DFT results

With GGA-PBEsol, we obtain for Nb11B2N5 (Pmn21) a net magnetic moment of 0.00 μB/atom.

Calculations on Ta2Si (ditantalum silicide) (I4/mcm) with r2SCAN meta-GGA yield a net magnetic moment of 0.00 μB/atom.

With r2SCAN+rVV10, we obtain for Co2RuSb4 (P21/c) a net magnetic moment of 0.01 μB/atom.

With r2SCAN+rVV10, we obtain for ordered GaSb0.5As1.5 (P-3m1) a net magnetic moment of 0.00 μB/atom.

Calculations on MnSc2Ti (Fm-3m) with r2SCAN meta-GGA yield a net magnetic moment of 0.10 μB/atom.

Calculations on Li2O6RuV (Pc) with r2SCAN meta-GGA yield a net magnetic moment of 0.00 μB/atom.

With r2SCAN meta-GGA, we obtain for ordered Ga0.6Al0.4N (P3m1) a net magnetic moment of 0.00 μB/atom.

With r2SCAN meta-GGA, we obtain for CaIr2O5 (C2/m) a net magnetic moment of 0.00 μB/atom.

Calculations on CaB2H8 (C2) with r2SCAN meta-GGA yield a net magnetic moment of 0.00 μB/atom.

Calculations on Ba2MgN3Sm (P21/m) with r2SCAN+rVV10 (remark: 4f moments left out) yield a net magnetic moment of 0.00 μB/atom.

Calculations on Ge2O6Si (P-421m) with r2SCAN meta-GGA yield a net magnetic moment of 0.00 μB/atom.

With HSE06 hybrid DFT, we obtain for hexagonal perovskite Ba5O15Ta4 a net magnetic moment of 0.00 μB/atom.

With r2SCAN meta-GGA, we obtain for AgBaMoP3 (P-1) a net magnetic moment of 0.00 μB/atom.

Calculations on FeNi3 (I4/mmm) with r2SCAN meta-GGA yield a net magnetic moment of 1.27 μB/atom. In the lab, FeNi3 (Pm-3m) shows a saturation moment per atom of 1.183 μB (magnetic induction).

Calculations on Bi4Ni3S9 (C2/m) with r2SCAN+rVV10 yield a net magnetic moment of 0.00 μB/atom.

With r2SCAN meta-GGA, we obtain for CoAgSnGe2 (Pmmn) a net magnetic moment of 0.00 μB/atom.

Calculations on Ba4CdMoO12RuSc (Pmmn) with r2SCAN+U+rVV10 yield a net magnetic moment of 0.00 μB/atom.

Calculations on Al2TiTe5 (C2/m) with r2SCAN+rVV10 (remark: the magnetic order is undecided) yield a net magnetic moment of 0.00 μB/atom.

Calculations on CN2Ti2V (Immm) with GGA-PBEsol yield a net magnetic moment of 0.00 μB/atom.

With r2SCAN meta-GGA, we obtain for CaCoInSiV4 (Pmma) a net magnetic moment of 0.00 μB/atom.

With HSE06 hybrid DFT, we obtain for FeO6Sc3 (Ia-3) a net magnetic moment of 0.00 μB/atom.

With HSE06 hybrid DFT, we obtain for BaCu2O3 (I41/amd) a net magnetic moment of 0.00 μB/atom.

With r2SCAN+rVV10, we obtain for Ga2S6V3 (P-3) a net magnetic moment of 0.00 μB/atom.

Calculations on HfNbS (P4/nmm) with r2SCAN meta-GGA yield a net magnetic moment of 0.00 μB/atom.